Simulation summary

Crystal  Space group  Method  Result  measured
UVB4  Cmmm  PBE  magnetic moment per atom 0.11 μB/atom  -
Br$_6$Cs$_2$Ge  Fm$\bar{3}$m  HSE06  calculated direct band gap 1.80 eV  -
alpha-silver gallate  -  r²SCAN  magnetic moment per atom 0.00 μB/atom  -
Mg2BN2Cl  Imm2  HSE06  calculated electronic band gap 4.86 eV  -
GeS$_3$Tl$_2$  P$\bar{1}$  an optimally tuned hybrid (PBE-based)  tuned amount of Fock exchange in the short range 24.7 %; spread of the Wannier function used for tuning 2.52 Å²  -
BLiSi  F$\bar{4}$3m  r²SCAN  mass per unit volume 2.45 g/cm^3; energy relative to competing phases 37 meV per atom; E$_{coh}$ 4.32 eV atom⁻¹  -
MgS (magnesium monosulfide)  P4$_2$/mnm  r2SCANh  volume 23.6 A^3/atom  MgS (Fm-3m): volume = 17.61 Å³/atom (diffraction)
LuNi$_5$  P6/mmm  r²SCAN  rigidity modulus 84 GPa; Young's modulus 216 GPa  -
Sr3Lu8O15  Cm  HSE06  formation energy per atom -3.42 eV atom⁻¹  -
Cu$_5$NaS$_6$  R$\bar{3}$m  r²SCAN  formation energy per atom -0.39 eV atom⁻¹  -
F$_{23}$Mn$_{12}$  P1  r2SCAN+U+rVV10  calculated electronic band gap 1.20 eV  -
LiMnP  Pnma  HSE06  formation energy per atom -0.74 eV atom⁻¹  -
Sr2Cu(OH)6  P21/c  r²SCAN  mass per unit volume 3.98 g/cm^3; energy relative to competing phases -12 meV per atom; E$_{coh}$ 4.22 eV atom⁻¹  -
Bi$_2$I$_3$InO$_3$  Pmmn  HSE06  calculated electronic band gap 2.00 eV  -
Br$_6$KNb  I$\bar{4}$  HSE06  calculated direct band gap 2.38 eV  -
Cs2CaThO4  P2/m  HSE06  calculated direct band gap 3.69 eV  -